| compound | space group | system | method | theoretical bandgap [eV] | lab value |
|---|---|---|---|---|---|
| monoclinic Zr2S2SeTe | Cm | - | HSE06+D3(BJ) | 0.77 | - |
| monoclinic ZrScRh10 | C2/m | [100] axis strained uniaxially by -2.25% | HISS | 0.00 | - |
| tetragonal BeZn3Te4 | I-42m | - | TASK | 2.97 | - |
| tetragonal ZrPd8 | I4/mmm | - | PBEsol+DMFT | 0.00 | - |
| monoclinic AgTl2TaO4 | Cm | - | TPSS | 2.46 | - |
| tetragonal Rb2KTcO4 | I-4 | at 7.5 GPa | HSE06 | 2.44 | - |
| CaSnO3 | Cmcm | - | r2SCAN | 3.33 | CaSnO3 (Pnma): optical gap = 4.44 eV (at an unstated temperature) |
| rhombohedral SrMgSe2 | R-3m | ε_biax = +1.5% in the (0001) plane | HSE06 | 3.00 | - |
| orthorhombic Pd4Ni | Immm | using the Rh4Ni cell parameters | rVV10 | 0.00 | - |
| rhombohedral CaLa2SnO6 | R3 | - | HISS+SOC | 6.44 | - |
| orthorhombic SrCaTi2O6 | Imm2 | - | HSE06 | 3.70 | - |
| trigonal Li2Ta2SeS3 | P3m1 | [1-100] axis strained uniaxially by -1.5% | HISS | 1.19 | - |
| cubic Ba2AlNbO6 | Fm-3m | - | PBEsol | 3.09 | - |
| tetragonal CsCaP | P4/nmm | ε_biax = -0.5% in the (001) plane | HSE06 | 2.42 | - |
| tetragonal Rb2AsF5 | I4mm | - | r2SCAN | 5.62 | - |
| tetragonal PdIn2 | I4/mcm | +1.6% equibiaxial strain in (100), other strain components zero | MS0 | 0.00 | - |
| cubic HfPdGe | F-43m | using the TiPdGe cell parameters | GW (G0W0@PBE) | 1.03 | - |
| rhombohedral NaZr2BiTe2 | R-3m | at 3 GPa | HSE06 | 0.00 | - |
| monoclinic Pb2Sn3HgTe6 | Cm | - | vdW-DF-cx | 0.00 | - |
| monoclinic CdPb2I6 | C2/m | - | HSE06 | 2.77 | - |
| tetragonal Mg2Y3Sc | P4/mmm | [100] axis strained uniaxially by -3% | PBEsol | 0.00 | - |
| trigonal Li2BaCaAs2 | P-3m1 | - | PBEsol | 0.50 | - |
| orthorhombic W2CuAl | Pmmm | using the Ti2CuAl cell parameters | HSE12 | 0.00 | - |
| YNiZn4 | R3m | - | PBEsol | 0.00 | - |
| triclinic ordered CaAs0.25P2.75 | P1 | - | GW (G0W0@PBE) | 1.78 | - |
| tetragonal NbVW2 | P4/mmm | - | HSE06 | 0.00 | - |
| L10 AuCu | - | [001] axis strained uniaxially by -2.4% | r2SCAN | 0.00 | - |
| 6H-SiC | P63mc | +0.5% biaxial strain in the (10-10) plane | GFN1-xTB (tight binding) | 2.22 | unstrained SiC (6H, P63mc): band gap = 3.0 eV (indirect) |
| ScPt6Zn | P4/mmm | - | r2SCAN+SOC | 0.00 | - |
| tetragonal Hf4AgGa | I422 | - | r2SCAN | 0.00 | - |
| SrPd2Pt2Ag | Imm2 | - | MS-B86bl | 0.00 | - |
| tetragonal YCu4Si2 | I4/mmm | - | HSE06 | 0.00 | - |